Simulation summary

crystal  space group  case  theory  remark  result  observed
Al₂NP  R3m  Ge_P, 1 in 7  PBE+D3  -  calculated electronic gap between occupied and empty levels 0.000 eV  -
YTaO4  P2/c  -  DFT-LDA  -  shortest interatomic distance 1.855 Å  -
SiGe  P2₁/m  S_Ge (next to 3 Ge and 1 Si), under -1.2% of biaxial strain in the (001) plane ({110} on the underlying cubic axes), 1 in 16  GGA-PBE  -  unit cell dimension a 5.532 Å; lattice constant b 3.925 Å; lattice parameter c 8.071 Å; average bond length at the dopant site (4 nearest neighbors) 2.521 Å; relative change in mean atomic volume 1.085 %  -
Ge3N4  P31c  neutral N vacancy (site 2 of 4), 28-atom cell  GGA-PBEsol  -  calculated largest gap near E_F 1.474 eV; calculated electronic gap between occupied and empty levels 0.000 eV  -
HfZrN₂  P-6m2  (11-20) face, 9.4 Å film  DFT-LDA  -  average distance from each atom to its closest neighbor 2.159 Å; vertical distance between the film's topmost and bottommost nuclei 7.801 Å; shortest interatomic distance 2.058 Å  -
CdZnSSe  R3m  (11-20) face, 4.1 Å film  GGA-PBEsol  -  surface energy σ 0.34 J/m²  -
CdCl2-type CoCl2  R-3m  sheet, 5 layers  HSE03  -  total magnetic moment per atom 1.00 μB/atom  -
RuNiAgAl₂  I4mm  neutral Ni_Ru, 25-atom cell, from the pure elements  r²SCAN  doubtful: it includes the strain energy of another functional's geometry  formation energy -0.25 eV  -
PbSnO₂  R3m  -  GGA-PBE  -  unit cell dimension a 3.816 Å; lattice parameter c 18.20 Å; ρ 7.771 g/cm^3; average distance from each atom to its closest neighbor 2.233 Å; shortest interatomic distance 2.139 Å  -
AlGa₅Se₆  -  neutral Se_Ga (site 3 of 3) in a sheet, 36-atom cell, from the pure elements  SevenNet-l3i5 (machine-learned potential)  -  formation energy 2.26 eV  -
SnMgO₂  P2₁/m  (010) face, 3.5 Å film  HSE06@PBE  -  ionization potential 5.51 eV  -
AuZn  R-3m  -  PET-MAD-S 1.6 (machine-learned potential)  -  cell volume per atom 16.1 Å^3/atom  AuZn (Pm-3m): volume = 15.48 Å³/atom (diffraction)
HfZr₃Se₈  P-3m1  -  rSCAN  doubtful: it includes the strain energy of another functional's geometry  mixing enthalpy with respect to P-3m1 HfSe₂ and P-3m1 ZrSe₂ 0.049 meV/atom  -
strontium disulfide  I4/mcm  P_S, 1 in 16  HSE  -  calculated electronic gap between occupied and empty levels 0.633 eV; max. atomic spin moment m_s 0.275 Bohr magnetons  -
Si5Ge3Sn2  R3m  Mn substituting for Si (site 2 of 5), 20% Mn  GGA-PBE  -  D(E) averaged from about 0.4 eV below to about 0.4 eV above E_F 0.351 states/eV per atom  -
HfTiCl₈  P2  neutral V_Cl (site 4 of 4), 30-atom cell, from the pure elements  PBE+D3(BJ)  -  formation energy 2.92 eV  -